First-principles data

crystal	space group	system	experiment	theory	remark	result
PdPtSi2	Pmc2_1	-	-	PW91	-	density of electronic states g(E) within roughly 0.2 eV on either side of the Fermi level 0.255 states/eV per atom
In2GaSb3	Imm2	-	-	r²SCAN	-	lowest zone-center optical phonon frequency (negative if imaginary) 43.43 1/cm
pyrite-type CdSe2	-	(001)-plane biaxial strain: +2%	-	GGA-PBEsol	-	density 6.103 g/cm3; mean nearest-neighbor separation 2.507 angstrom; shortest bond length from Se to its first coordination sphere 2.384 angstrom; longest Se–X distance (X = first-shell neighbor) 2.384 angstrom; out-of-plane strain ε⊥ for the (001) orientation -2.185 %
Pt2IrAg	C2/m	-	-	SevenNet-l3i5 (machine-learned potential)	-	volume 15.9 Å³/atom
CoCuSn2	P-6m2	-	-	PET-OMat-S (machine-learned potential)	-	incompressibility 90 GPa
WN (tungsten mononitride)	P6_3mc	constrained to the NbN lattice	-	r²SCAN	-	mean nearest-neighbor separation 1.980 angstrom; avg. NN distance at the W site (4 neighbors) 2.070 angstrom
SiGe	I-4m2	(001)-plane biaxial strain: -1.6%	-	Tersoff (force field)	-	volume 20.9 Å³/atom
NbMo3As4	Pm	(001)-plane biaxial strain: +0.5%	-	GGA-PBEsol	-	longest As–X distance (X = first-shell neighbor) 3.001 angstrom; out-of-plane strain ε⊥ for the (001) orientation -0.493 %
Na5ClBr4	I4/mmm	-	-	GGA-PBE	-	theoretical band gap 4.16 eV
GaAlAsSb	R3m	(0001)-plane biaxial strain: +1.6%	-	GGA-PBE	-	out-of-plane strain ε⊥ for the (0001) orientation -0.752 %
In5GaP6	P3m1	under uniaxial strain of +1.5% in the [0001] direction	-	PBE+D4	-	theoretical direct band gap 0.458 eV
HfSiO4 (hafnium silicate)	Cmmm	-	HfSiO4 (I41/amd): volume = 10.73 Å³/atom (diffraction)	WC	-	volume 10.1 Å³/atom
Hf3S4Se2	Cm	(010)-plane biaxial strain: -1%	-	PBE+D3(BJ)	-	direction-averaged hole mass mh (harmonic mean) 0.616 mₑ; E_strained − E_unstrained 1.498 meV per atom; half-trace of the in-plane stress tensor (compression negative) -0.990 GPa
Ga8SnGeO16	P-1	-	-	r²SCAN	-	conduction-band effective mass 0.27 mₑ
Ge3SSeTe	P3m1	(11-20)-plane biaxial strain: -1.5%	-	GGA-PBE	-	E_strained − E_unstrained 2.669 meV per atom; half-trace of the in-plane stress tensor (compression negative) -1.234 GPa
Al4TeSe2S	P3m1	constrained to the Ga4TeSe2S lattice	-	MACE-MPA-0+D3(BJ) (machine-learned potential)	-	C44 10.27 GPa; Poisson's ratio (Voigt–Reuss–Hill average) 0.279
Mo2SeTe3	P3m1	-	-	r²SCAN	-	theoretical direct band gap 0.859 eV
Pb2TiSnO6	I4/m	(110)-plane biaxial strain: +1%	-	DFT-LDA	-	conduction-band effective mass 0.32 mₑ
Au (gold)	Fm-3m	-	shear modulus = 28.2 GPa (polycrystal), Young's modulus = 81 GPa (hard), C11 = 192.9 GPa (fcc, single crystal, 298 K), C12 = 162.8 GPa (A1, single crystal, 298 K, adiabatic)	RPBE	-	density of electronic states g(E) within roughly 0.2 eV on either side of the Fermi level 0.290 states/eV per atom; average Fermi velocity 13.54 10⁵ m/s; shear modulus (VRH average) 20.74 GPa; modulus of elasticity (Hill average) 58.88 GPa; C11 134.8 GPa; C12 114.6 GPa
GaAl	P-3m1	(0001)-plane biaxial strain: +3.6%	-	GGA-PBE	-	a 3.025 angstrom; length of lattice vector c 13.73 angstrom; density 4.428 g/cm3; mean nearest-neighbor separation 2.858 angstrom; shortest bond length from Al to its first coordination sphere 2.822 angstrom; longest Al–X distance (X = first-shell neighbor) 3.025 angstrom
ScBiAl2O6	P-3m1	-	-	GGA-PBEsol	-	theoretical band gap 1.85 eV
Co6Pd	C2/m	(001)-plane biaxial strain: +2.4%	-	PET-OMat-S (machine-learned potential)	-	volume 11.8 Å³/atom
MgIr2O4	Fd-3m	(001)-plane biaxial strain: +3%	-	GGA-PBEsol	-	density 9.548 g/cm3; mean nearest-neighbor separation 2.071 angstrom; shortest bond length from O to its first coordination sphere 2.070 angstrom; longest O–X distance (X = first-shell neighbor) 2.084 angstrom; out-of-plane strain ε⊥ for the (001) orientation -4.507 %
Na2Pb6BiSbO12	R-3	-	-	PBE+D3	-	conduction-band effective mass 2.37 mₑ
Y2GaAlN4	Cm	-	-	r²SCAN	doubtful: it includes the strain energy of another functional's geometry	formation energy from the elements -1.20 eV per atom
TaNb2B2	P4/mbm	(001)-plane biaxial strain: +1.5%	-	WC	-	density of electronic states g(E) within roughly 0.2 eV on either side of the Fermi level 0.294 states/eV per atom
GeSi2C3	P3m1	-	-	GGA-PBEsol	-	C33 508.0 GPa; C44 150.6 GPa
NbBr4	C2/m	+4.5% biaxial strain in the (100) plane	unstrained NbBr4 (C2/m): volume = 28.93 Å³/atom (298 K, diffraction)	rev-vdW-DF2	-	volume 30.1 Å³/atom
InGa5N6	Cm	under uniaxial strain of +3% in the [001] direction	-	GLLB-SC	-	direction-averaged hole mass mh (harmonic mean) 0.443 mₑ
Co6SnGeSi	P-6	-	-	GGA-PBE	-	formation energy from the elements -0.05 eV per atom
alpha-lithium oxide	-	(111)-plane biaxial strain: -1%	unstrained Li2O (antifluorite, Fm-3m): highest zone-centre phonon = 520 cm⁻¹ (powder, Raman spectroscopy)	LAK	doubtful; without LO-TO splitting	ω_max(Γ) 593 1/cm
Ga2AlPAs2	Cm	(001)-plane biaxial strain: +2%	-	GGA-PBEsol	-	longest Ga–X distance (X = first-shell neighbor) 2.485 angstrom; out-of-plane strain ε⊥ for the (001) orientation -1.503 %